DFT results

HSE06 gives Sr<sub>2</sub>BiSbV<sub>2</sub>O<sub>10</sub> (space group P1) a formation energy of -2.43 eV/atom.

HSE06 gives a (10-11) thin film of Mg<sub>2</sub>LaAs<sub>2</sub> (about 10 Å thick (on the ordered crystal's own axes), with Bi for the outermost As) a calculated band gap of 0.00 eV.

r2SCAN gives Ba<sub>2</sub>CaNi<sub>3</sub>Sn<sub>3</sub>Ge<sub>6</sub> (space group Fmm2) a volume of 21.4 Å³/atom.

r2SCAN predicts that MgSn<sub>4</sub>Se<sub>5</sub> (space group C2/m) has a density of states within about 0.4 eV of the Fermi level of 0.052 states/eV per atom.

HSE06 gives the (11-20) surface of Mg4Pd3Au (space group R-3m) (6.7 Å film) a calculated band gap of 0.00 eV.

r2SCAN predicts that Al<sub>5</sub>NAs<sub>4</sub> (space group Cm) (remark: doubtful) has a hole mass (harmonic mean over directions) of 0.455 m_e.

PBEsol+DMFT predicts that Cr<sub>4</sub>AgZnTe<sub>4</sub>Se<sub>4</sub> (space group Imm2) has a calculated band gap of 0.00 eV.

SevenNet-0 (machine-learned potential) gives La<sub>2</sub>Zr<sub>2</sub>O<sub>5</sub>Te<sub>2</sub> (space group I4/mmm) a bulk modulus of 73 GPa.

HSE06 gives a neutral N interstitial in BaGe3 (space group I4/mmm) (32-atom cell, from the pure elements) (remark: doubtful: it includes the strain energy of another functional's geometry) a formation energy of 1.17 eV.

r2SCAN+D3(BJ)-ATM gives a Pd<sub>Ti</sub> center in anatase TiO<sub>2</sub> (1 in 10) a substitution energy of 9.67 eV.

PET-OMat-S (machine-learned potential) gives ordered Ga<sub>0.5</sub>Al<sub>0.5</sub>P<sub>0.25</sub>Sb<sub>0.75</sub> (space group Pmm2) a transverse speed of sound in a polycrystal of 2.659 km/s and an elastic Debye temperature of 290.9 K.

r2SCAN gives BaIrIn<sub>2</sub> (space group R3m) a lattice constant a of 4.691 Å and a lattice constant c of 17.97 Å.

r2SCAN predicts that a (010) thin film of TiNb<sub>3</sub>Ga<sub>2</sub> (about 13 Å thick (on the ordered crystal's own axes), with Al for the outermost Ga) has a work function of 4.51 eV.

r2SCAN gives Sc<sub>2</sub>W<sub>2</sub>C<sub>3</sub> (001) (space group C2/m) (10.3 Å film) a density of states within about 0.2 eV of the Fermi level of 0.608 states/eV per atom.

r2SCAN gives a Cd<sub>Sn</sub> center in rock salt SnTe (space group Fm-3m) (1 in 16) a lattice constant a of 6.351 Å, a mean distance from the doped site to its 6 nearest neighbours of 3.110 Å and a change in volume per atom of -0.915 %.

BEEF-vdW gives the (110) surface of VMnFeGa (space group F-43m) (4.0 Å film) (remark: doubtful) a magnetic moment of 0.73 μB/atom.

HSE06 gives the (010) surface of AgCuNiSn (space group P21/m) (4.3 Å film) (remark: doubtful: it includes the strain energy of another functional's geometry) a surface energy of 0.95 J/m2.

HSE06 predicts that Pt4SeS3O16 (space group Imm2) has a formation energy of -0.51 eV/atom.

PBEsol predicts that Sn<sub>6</sub>Si<sub>5</sub>C (space group Cm) has a volume of 24.7 Å³/atom.

r2SCAN predicts that Sb substituting for As (site 3 of 3) in La2Cu3AuAs4 (space group C222) (1 in 12) has a density of states within about 0.4 eV of the Fermi level of 0.208 states/eV per atom.

LDA gives Rh<sub>6</sub>CoNiAl<sub>8</sub> (space group I4/mmm) (remark: doubtful: it includes the strain energy of another functional's geometry) an energy of mixing from Rh3CoAl4 and Rh3NiAl4 in the P4/mmm structure of 1.120 meV/atom.

PBEsol predicts that Co<sub>4</sub>PtNi (110) (space group Pmm2) (4.1 Å film) has a density of states within about 0.2 eV of the Fermi level of 1.126 states/eV per atom, a spin polarisation near the Fermi level of -75.57 % and a largest spin moment on one atom of 1.886 μB.

r2SCAN-L gives TiCo<sub>4</sub>Au (space group F-43m) (remark: doubtful) a density of states within about 0.4 eV of the Fermi level of 1.138 states/eV per atom, a spin polarisation near the Fermi level of -61.86 % and a largest spin moment on one atom of 1.543 μB.

HSE06 predicts that the (11-20) surface of Li2NbVSe4 (space group P-6m2) (5.1 Å film) has an ionization potential of 4.66 eV.

r2SCAN predicts that Co12NiPd3 (space group P-6m2) (remark: doubtful: it includes the strain energy of another functional's geometry) has a formation energy of 0.05 eV/atom.

PBEsol gives MnCo (100) (space group Pmma) (9.7 Å film) a work function of 5.38 eV.

PBEsol gives beta-PtO<sub>2</sub> a calculated band gap of 0.56 eV. When PtO2 (P-3m1) is measured, the band gap is 1.3 eV (film, optical).

r2SCAN+SOC predicts that WAl<sub>5</sub> (space group P6<sub>3</sub>22) has a density of states within about 0.4 eV of the Fermi level of 0.175 states/eV per atom.

HISS gives a Mn<sub>Cr</sub> center in CrHfCN (space group Cm) (1 in 8) a calculated gap between filled and empty levels of 0.000 eV and a largest spin moment on one atom of 3.682 μB.

PBEsol predicts that a H<sub>i</sub><sup>×</sup> center in RbO<sub>4</sub>Br (space group Pnma) (48-atom cell) has a net spin moment of the cell of 1 μB and a largest spin moment on one atom of 0.227 μB.

HSE06 predicts that Ca<sub>2</sub>GaGeAs (space group P2<sub>1</sub>/m) has a calculated widest gap near the Fermi level of 0.320 eV and a calculated gap between filled and empty levels of 0.320 eV.

r2SCAN+SOC gives TaPd<sub>2</sub>Cu (110) (space group P4/mmm) (8.0 Å film) (remark: doubtful) a density of states within about 0.2 eV of the Fermi level of 0.727 states/eV per atom.